Crystal; Space group; Case; Method; Remark; Computed band gap [eV]; experimental value
Zn2Ga2Al3; C2/m, #12; -; HSE06; -; 0.00; -
Ba3NF3; P21/m; (010) surface, 6.0 Å film; PBEsol; -; 1.18; -
2H delafossite silver aluminum oxide (10-10) surface; -; 7.5 Å thick film; PBEsol; -; 1.13; bulk AgAlO2 (Pna21): band gap 2.95 eV (powder)
AgIn3 (11-20) surface; P-6m2, #187; 4.8 Å thick film; HSE06; -; 0.00; -
MgGa2Te4; I-42m; (101) surface, 10.7 Å film; HSE06; -; 1.95; -
calcium pyrovanadate (Ca2V2O7); C2/m, #12; (110) facet, 16.7 Å thick film; MS1; -; 3.70; bulk Ca2V2O7 (P-1): band gap 2.67 eV (powder, UV-visible absorption edge)
SnGeBi4Se8; Cm, #8; two-dimensional crystal, 1-layer slab; r²SCAN+D3(BJ); doubtful: the gap is so narrow that the bands may be crossed or inverted; 0.13; -
rock salt cerium monoxide (001) surface; -; 14.8 Å thick film; HSE06; -; 0.00; -
KBiSeTe; R3m, #160; -; HSE06; -; 1.73; -
Hf2ZrSe6; C2/m; sheet, 1 layer; HSE06@PBE; -; 1.40; -
ScPd4Au (100) surface; Cmmm, #65; 4.0 Å thick film; PBEsol; -; 0.00; -
In2AlSb3 (010) surface; Cm, #8; 11.5 Å thick film; HSE12s+SOC; -; 0.00; -